Calculated properties

When unstrained CaF2 (cubic, Fm-3m) is measured, the density is 3.18 g/cm³ (293 K). Calculations on CaF2 (calcium difluoride) (P4_2/mnm) (+3.6% equibiaxial strain in (001)) with DFT (PBE) yield a lattice constant a of 5.424 Å, a lattice constant c of 3.502 Å, a density of 2.516 g/cm³, a mean distance to the nearest neighbour of 2.299 Å, a shortest distance from Ca to its first shell of neighbours of 2.299 Å and a longest distance from Ca to its first shell of neighbours of 2.346 Å. Calculations on ordered Zn0.5Hg0.5Se0.5Te0.5 (R3m) with rSCAN yield a calculated band gap of 0.00 eV. Calculations on Pb2LaNbO6 (Fm-3m) (in the unit cell of Ba2LaNbO6) with HSE06@PBE yield a calculated smallest direct gap of 2.869 eV. Calculations on ordered Sn0.5Si0.5O2 (P2) with SevenNet-l3i5+D3(BJ) (machine-learned potential) yield a lowest optical phonon at the zone centre (negative if imaginary) of 62.39 cm⁻¹. Experiment gives SiC (P63mc) a volume of 10.36 Å³/atom (6-layer polytype, diffraction). Calculations on 6H-SiC (P63mc) (started as P63mc) with Tersoff (force field) yield a volume of 10.4 Å³ per atom. In experiments on BaTiO3 (P4mm), the band gap is 3.3 eV (n-type). With DFT (PBEsol), we obtain for orthorhombic perovskite barium metatitanate a calculated band gap of 2.10 eV. Calculations on CsCl-type LaHg with DFT (PBE) yield a bulk modulus of 50 GPa. With DFT (PBEsol), we obtain for ordered LiTa0.5Nb0.5O3 (R-3) a calculated smallest direct gap of 3.003 eV.